Computed values

According to DFT-PBEsol, Ca2Bi2O7 (space group C2/m) (remark: doubtful) has a reciprocal of the direction-averaged inverse hole effective mass of 2.594 m₀. According to PET-MAD-S 1.6 (machine-learned potential), tetragonal TiCs2ClBr5 (space group I4mm, no. 107) (remark: without LO-TO splitting) has a highest optical phonon frequency at Γ of 313 cm^-1. According to DFT-r2SCAN, cubic LiZrIrSn intermetallic (space group F-43m, no. 216) has a unit-cell edge length a of 6.457 angstrom, a mass per unit volume of 10.09 g/cm^3 and a mean distance to the closest neighbouring atom of 2.796 angstrom. At the MS2 level, rhombohedral ordered Cd0.25Mg0.75S0.5Te0.5 (space group R3m, no. 160) (remark: doubtful: it includes the strain energy of another functional's geometry) shows a formation energy of -1.0 eV per atom. According to r2SCANh, monoclinic PdS2O5 (space group C2/c, no. 15) has a theoretical smallest direct gap of 1.944 eV. According to MACE-MPA-0 (machine-learned potential), Heusler AlCo2Ta (under biaxial strain of -2% in the (110) plane) has a ΔE vs. the undeformed cell of 13.40 meV atom⁻¹ and an average in-plane stress (σxx + σyy)/2 (tensile > 0) of -8.674 GPa. According to DFT-r2SCAN, monoclinic ordered TiSi0.75Ge0.25 (space group P2/m, no. 10) (uniaxially strained by +4.5% along [100]) has a unit-cell edge length a of 4.514 angstrom, a lattice constant b of 3.624 angstrom, a lattice parameter c of 7.469 angstrom, a mass per unit volume of 4.752 g/cm^3, a mean distance to the closest neighbouring atom of 2.590 angstrom and a shortest center-to-vertex distance in the Ge coordination polyhedron of 2.636 angstrom. In experiments on unstrained Ba2ZnO3 (C2/c), the volume is 17.36 Å³/atom (diffraction). At the DFT-r2SCAN level, orthorhombic Ba2ZnO3 (barium zinc oxide) (space group Immm, no. 71) (uniaxially strained by +2% along [100]) shows an average volume per atom of 18 A^3/atom. At the PBEsol+DMFT level, Lu2Nb2O7 (space group Fd-3m) shows a largest long-lived d-shell local moment in the paramagnetic state of 0.235 Bohr magnetons, a maximum instantaneous local moment of a d shell of 1.431 Bohr magnetons and a QP mass enhancement of 1.314. At the DFT-PBEsol level, PbSn2ZnTe4 (space group P2/m) shows an average volume per atom of 30 A^3/atom. At the r2SCAN+D3(BJ) level, rhombohedral Pd3SeS5 (space group R3, no. 146) (under biaxial strain of +2% in the (0001) plane) shows a relative change in the (0001) interplanar spacing of -3.297 %. At the HSEsol level, tetragonal Ni12AlBi3 intermetallic (space group P4/mmm, no. 123) shows an electronic DOS in a window of about ±0.4 eV centered on the Fermi energy of 0.395 states/eV per atom. At the DFT-HSE06 level, Hg2Be3Se3Te2 (space group Cm) shows a shortest center-to-vertex distance in the Be coordination polyhedron of 2.208 angstrom and a longest Be–X distance (X = first-shell neighbor) of 2.491 angstrom. At the DFT-r2SCAN level, hexagonal LaCdIn intermetallic (space group P63mc, no. 186) shows an electronic DOS in a window of about ±0.2 eV centered on the Fermi energy of 0.133 states/eV per atom. At the optB86b-vdW level, LiAuH2S2 (space group Pm) shows a me* of 0.25 m₀. According to optB88-vdW, orthorhombic Ta2MoO8 (tantalum molybdenum oxide) (space group Cmm2, no. 35) (under an applied pressure of 10 GPa) has a theoretical smallest direct gap of 1.566 eV.